- GdAuIn (space group P-62m), +1.5% shear strain between [11-20] and [0001]: PBE net moment 2.38 μB per atom
- Ni-diopside (NiCaSi2O6): PBEsol net moment 0.20 μB per atom
- Ba4Fe2O7 (space group P21/c): r²SCAN net moment 0.00 μB per atom
- orthorhombic MnNaAsO4 (space group Pnma): LDA (remark: not the ground state) net moment 0.71 μB per atom
- Li5CoMn2O8 (space group C2): PBE+U net moment 0.38 μB per atom
- ScMn2AlAs (space group I4mm), on the lattice of GdMn2AlAs: PBEsol net moment 0.83 μB per atom
- rhombohedral MnB2VO6 (space group R-3), [11-20], [1-100] shear strain component = +2.25%: PBEsol net moment 0.60 μB per atom
- monoclinic Co4YLaP4 (space group C2/m), opposite spins on successive (110) layers: PBE net moment 0.00 μB per atom
- trigonal VMnAs2 (space group P-3m1): r²SCAN net moment 1.17 μB per atom
- orthorhombic MnW (space group Cmmm): r²SCAN net moment 0.82 μB per atom
- cubic lanthanum orthoferrite (space group Pm-3m): RPBE net moment 0.63 μB per atom [expt.: LaFeO3 (orthorhombic perovskite, Pnma): saturation moment per atom = 0.0088 μB (single crystal, in a saturating field, weak ferromagnetic moment of canted antiferromagnet)]
- monoclinic V3Cr2O9 (space group Cc): r²SCAN net moment 0.64 μB per atom
- Fe3CoPtNi (space group P4mm): PBEsol net moment 1.79 μB per atom
- olivine lithium ferrophosphate: PBEsol (remark: not the ground state) net moment 0.57 μB per atom [expt.: saturation moment per atom = 0.6286 μB (orthorhombic olivine, single crystal, in a saturating field, 5 K, pulsed-field magnetization)]
- tetragonal CrWO6 (space group P4/mmm): PBE net moment 0.00 μB per atom
- hcp cobalt metal (space group P63/mmc), +1% (0001) biaxial strain: PBE net moment 1.59 μB per atom [expt.: unstrained Co (P63/mmc): saturation moment per atom = 1.7 μB (0 K)]
- cubic vanadium(II) selenide (VSe) (space group Fm-3m): r²SCAN (remark: not the ground state) net moment 1.50 μB per atom
- rhombohedral Ru2BiNaO6 (space group R3): PBE net moment 0.38 μB per atom
- VNbO4 (space group Cmmm), +2.4% uniaxial strain along [100], other dimensions held: PBEsol net moment 0.30 μB per atom
- cubic PdNi3 (space group Fm-3m), pressure: 2.5 GPa: LDA net moment 0.44 μB per atom [expt.: Ni0.75Pd0.25 (alloy, Fm-3m) at ambient pressure: saturation moment per atom = 0.59 μB]
- monoclinic SnRuSr2O6 (space group C2/m), +0.5% uniaxial deformation along [100]: PBE net moment 0.20 μB per atom
- monoclinic CuNa2F4 (space group P21/c), -1.5% (100) biaxial strain: PBEsol net moment 0.14 μB per atom
- K2MnPI (space group Ima2), +3% biaxial strain in the (100) plane: PBE (remark: not the ground state) net moment 1.00 μB per atom
- tetragonal Ni6CoPt (space group P4/mmm): PBEsol net moment 0.75 μB per atom
- monoclinic Co5Ir (space group C2/m), uniaxial ε_[100] = +1.5%, ε_⊥ = 0: LDA (VWN) net moment 1.25 μB per atom
- Fe5Co4Ni (space group P4/mmm): WC net moment 2.20 μB per atom [expt.: Fe5Co4Ni (alloy, Im-3m): saturation moment per atom = 2.126 μB (300 K, VSM saturation at room temperature)]
- orthorhombic manganese(IV) oxide (MnO2) (space group Pnnm): LAK net moment 0.00 μB per atom
- orthorhombic AlMnRbF6 (space group Imma): PBE+U net moment 0.00 μB per atom
- LiErTa (space group P63/mmc): PBE net moment 0.83 μB per atom
- Mn2Cu3 (space group C2/m), +1% biaxial strain in the (001) plane: LDA net moment 1.25 μB per atom
- trigonal ReMo2HfS8 (space group P3m1), -1.5% uniaxial deformation along [0001]: PBE+D3(BJ) net moment 0.04 μB per atom
- hexagonal Co4GeAs (space group P-6m2): PBE net moment 0.21 μB per atom